Calculated properties

compound, space group, functional, remark, calculated band gap [eV], experiment
CuSn2Sb3, "P-3m1, trigonal", r²SCAN+rVV10, -, 0.00, -
Mn3WO6, "R-3, rhombohedral", r²SCAN+U, -, 1.85, -
PdGa7Rh8F48, "P-1, triclinic", r²SCAN0, -, 3.11, -
Li2ZnF4, "P4122, tetragonal", DFT-HSE06, -, 7.74, -
TlCu3Se2, "C2/m, monoclinic", DFT-HSE06, -, 0.76, -
LiNbO3-type MgSnO3, -, DD-r²SCANH with spin-orbit coupling, -, 5.45, "MgSnO3 (phase not stated): optical gap 3.38 eV (film, direct allowed, spray-deposited from 1:1 Mg:Sn solution, annealed at 500 C, Tauc plot)"
wurtzite InP, P63mc, DFT-HSE06, -, 1.42, "InP (P63mc): band gap 1.42 eV (nanostructure, 300 K, photoluminescence)"
BaCa2In6O12, "P-6, hexagonal", an optimally tuned hybrid with spin-orbit coupling, -, 4.23, -
Mo3Cr13, "Amm2, orthorhombic", DFT-r2SCAN, -, 0.00, -
Ca2AlNbO6, "Fm-3m, cubic", DD-r²SCANH with spin-orbit coupling, -, 5.46, -
Na2Y2B2TeO10, P21/c, G0W0 with spin-orbit coupling, -, 6.20, -
KTbS2, "R-3m, rhombohedral", rev-vdW-DF2, 4f levels left out, 2.19, -